Calculated properties

monoclinic IrPt<sub>2</sub>PdSi<sub>4</sub> (Pm)
functional: PET-OMAD-S (machine-learned potential)
lowest q = 0 optical phonon frequency ν<sub>opt</sub> (minus sign if imaginary): 53.32 cm⁻¹

rhombohedral ordered ScSe<sub>0.2</sub>Te<sub>0.8</sub> (R-3m)
functional: r2SCAN meta-GGA
crystallographic density D<sub>x</sub>: 5.529 g/cm3
mean nearest-neighbour distance: 2.864 Å
unit-cell edge length a: 4.098 Å
length of lattice vector c: 50.44 Å
average of the 6 shortest interatomic distances from the Te site: 2.954 Å

monoclinic ordered K<sub>2</sub>Cd<sub>0.5</sub>Zn<sub>0.5</sub>Sn (C2/m)
functional: MACE-MPA-0 (machine-learned potential)
compression modulus: 13 GPa

LaHAt2 (R3m), on the lattice of LaFAt2
functional: vdW-DF2
calculated lowest direct band-gap energy E<sub>dir</sub>: 2.522 eV

Cs2InBiI6 (Fm-3m), +3% biaxial strain in the (111) plane, other dimensions held
functional: evGW0@PBEsol
calculated electronic band gap: 1.36 eV

orthorhombic Sr<sub>4</sub>TiGeO<sub>8</sub> (Cmmm), in the Sr<sub>4</sub>SiGeO<sub>8</sub> lattice
functional: HSE06 hybrid DFT
calculated electronic band gap: 4.86 eV

monoclinic Sr<sub>2</sub>WTiO<sub>6</sub> (C2/m), under uniaxial strain of -0.8% in the [100] direction
functional: r2SCAN meta-GGA
V/N: 12.3 Å3/atom

MgZn2-type PuOs<sub>2</sub>, +1.5% [1-100]/[11-20] shear strain
functional: r2SCAN meta-GGA
DOS near E<sub>F</sub> (about ±0.4 eV): 1.273 states/eV per atom
spin polarization near the Fermi level: 37.50 %
maximum spin magnetic moment on a single atom: 4.567 μ_B

tetragonal Pd<sub>9</sub>NiSn<sub>2</sub> (P4/mmm)
functional: PET-OMat-S (machine-learned potential)
V/N: 15.7 Å3/atom

trigonal CoAu<sub>2</sub>In<sub>2</sub> (P-3m1)
functional: DFT (PBEsol)
net magnetic moment μ: 0.31 μB per atom

tetragonal BNH<sub>2</sub> (P4<sub>3</sub>2<sub>1</sub>2)
functional: r2SCAN+D4
V/N: 9.3 Å3/atom
measured: volume = 10.14 Å³/atom (diffraction)

tetragonal Fe<sub>5</sub>PtPd<sub>3</sub>Ni (P4mm), -1.5% biaxial strain parallel to (100)
functional: SevenNet-l3i5 (machine-learned potential)
strain energy per atom: 4.334 meV per atom
mean in-plane stress σ<sub>∥</sub> (positive = tensile): -3.314 GPa

trigonal ordered Mg<sub>0.5</sub>Hg<sub>0.5</sub>S<sub>0.25</sub>Te<sub>0.75</sub> (P3m1)
functional: DFT (PBEsol)
lowest q = 0 optical phonon frequency ν<sub>opt</sub> (minus sign if imaginary): 16.63 cm⁻¹

triclinic ordered Mg<sub>5</sub>N<sub>2</sub>Se<sub>0.5</sub>S<sub>1.5</sub> (P1)
functional: HSE06 hybrid DFT
V/N: 15.1 Å3/atom

rhombohedral NaYPo<sub>2</sub> (R-3m)
functional: DFT (PBEsol)
calculated electronic band gap: 0.80 eV

trigonal ScAlSi<sub>2</sub> (P-3m1), in the YAlSi<sub>2</sub> lattice
functional: HISS
remark: doubtful: the k-mesh, or the interpolation on it, may be too coarse
DOS near E<sub>F</sub> (about ±0.2 eV): 0.175 states/eV per atom

Sc4AgNi2Zn (R-3m)
functional: BLYP
DOS near E<sub>F</sub> (about ±0.2 eV): 0.777 states/eV per atom

monoclinic germanium(IV) oxide (GeO<sub>2</sub>) (P2<sub>1</sub>/c)
functional: DFT (PBEsol)
electron effective mass: 0.53 m0

CsCl-type ThBi
functional: HSEsol+SOC
calculated electronic band gap: 0.00 eV

BaAlAsPO8 (P3m1)
functional: DFT (PBEsol)
DOS near E<sub>F</sub> (about ±0.4 eV): 0.531 states/eV per atom

monoclinic C<sub>12</sub>H<sub>14</sub>N<sub>4</sub>O<sub>2</sub> (P2<sub>1</sub>/c), at 4.5 GPa
functional: r2SCANh
calculated lowest direct band-gap energy E<sub>dir</sub>: 4.053 eV

trigonal AlSbSe<sub>2</sub>Te (P3m1)
functional: vdW-DF3-opt2
formation energy per atom: -0.48 eV per atom

tetragonal Ge<sub>3</sub>SeTe<sub>2</sub> (I4/mmm)
functional: HSEsol
strong optical absorption onset E<sub>onset</sub> at 10 μm⁻¹: 0.765 eV
reflectivity at 589 nm: 76.16 %
index of refraction at 589 nm: 4.360
k (589 nm): 6.665
index of refraction at 193 nm: 1.039
k (193 nm): 1.257

trigonal NbMo<sub>3</sub>Se<sub>5</sub>Te<sub>3</sub> (P3m1)
functional: BEEF-vdW
calculated electronic band gap: 0.00 eV

tetragonal Fe<sub>2</sub>Pd<sub>9</sub>Bi (I4/mmm), at 2.5 GPa
functional: DFT (PBEsol)
remark: not the ground state
unit-cell edge length a: 5.515 Å
length of lattice vector c: 23.29 Å
crystallographic density D<sub>x</sub>: 11.98 g/cm3
mean nearest-neighbour distance: 2.711 Å
minimum first-shell coordination distance d<sub>min</sub> of Bi: 2.758 Å
distance from bismuth to the furthest atom in its first coordination sphere: 2.807 Å

orthorhombic HfPd<sub>5</sub> (Cmmm)
functional: r2SCAN+rVV10
DOS near E<sub>F</sub> (about ±0.2 eV): 0.357 states/eV per atom

hexagonal CrSn<sub>2</sub> (P6<sub>2</sub>22)
functional: optB88-vdW+SOC
net magnetic moment μ: 1.15 μB per atom

tetragonal magnesium scandium selenide (MgSc<sub>2</sub>Se<sub>4</sub>) (P-42m)
functional: DFT (PBEsol)
compression modulus: 27 GPa

Ni2VTaO6 (R3)
functional: HSE12
V/N: 10.4 Å3/atom

monoclinic CaNb<sub>2</sub>S<sub>6</sub> (C2/m), under uniaxial strain of -2% in the [100] direction
functional: DFT (PBEsol)
V/N: 23.5 Å3/atom

rhombohedral ordered Cd<sub>0.25</sub>Hg<sub>0.75</sub>S<sub>0.75</sub>Te<sub>0.25</sub> (R3m)
functional: PET-OMat-S (machine-learned potential)
isotropic shear modulus μ (Hill approximation): 14.77 GPa
polycrystalline Young's modulus (Hill): 39.84 GPa
elastic stiffness c11: 67.74 GPa
elastic stiffness c12: 32.64 GPa
elastic stiffness c13: 30.30 GPa
elastic stiffness c33: 73.19 GPa

trigonal Cu<sub>2</sub>CoAlO<sub>4</sub> (P-3m1)
functional: CHGNet 0.3.0 (machine-learned potential)
V/N: 10.2 Å3/atom